formula & symmetry & case & method & remark & result & expt. \\
\hline
orthorhombic HfGeTe4 & Cmc2_1 & +1.5% biaxial strain in the (010) plane & PET-OMAD-S+D3(BJ) (machine-learned potential) & - & volume per atom 26.5 Å3/atom & unstrained HfGeTe4 (Cmc21): volume = 29.03 Å³/atom (290 K, diffraction) \\
HgSiCS & P3m1 & - & RPBE & doubtful: the gap is so narrow that the bands may be inverted & orientationally averaged effective hole mass (harmonic average) 0.177 m₀ & - \\
monoclinic Ga15In2Co5Y6 & C2/m & - & PBE & - & magnetization M 0.03 μ_B/atom & - \\
elpasolite InKRb2F6 & - & - & optB88-vdW & - & electron effective mass m* 0.56 m₀ & - \\